Simulation summary

Q: What does DFT-PBE give for a neutral oxygen vacancy (site 3 of 10) in Ta3NbO10 (No. 6) (28-atom supercell)?
A: The maximum atomic displacement in the host lattice is 0.185 Å.

Task: estimate the DFT (LDA) result for the (10-10) surface of PtTe2 (P-3m1) (7.0 Å film).
Answer: WF 5.07 eV
Experimentally, PtTe2 (1T, P-3m1) has a work function of 4.65 eV (single crystal, (001) face, ultraviolet photoelectron spectroscopy).